First-principles data

Task: estimate the HISS result for WP<sub>2</sub> (tungsten diphosphide) (space group Cmc2<sub>1</sub>, no. 36) ((001) plane strained biaxially by +2%, remaining dimensions unchanged).
Answer: calculated band gap E<sub>g</sub> 0.00 eV
Experimentally, unstrained WP2 (Cmc21) has a band gap of 0 eV (a metal, no gap).

Q: What does DFT (LDA) give for ScLiO<sub>2</sub> (space group R-3m, no. 166)?
A: The calculated band gap E<sub>g</sub> is 3.81 eV.

Task: estimate the PBEsol+DMFT result for Ti2Cr2C3 (space group C2/m).
Answer: calculated band gap E<sub>g</sub> 0.00 eV

Q: What does HSEsol give for Zr2Nb2CN (space group P2/m) (on the lattice of Zr2Mo2CN)?
A: The calculated band gap E<sub>g</sub> is 0.00 eV.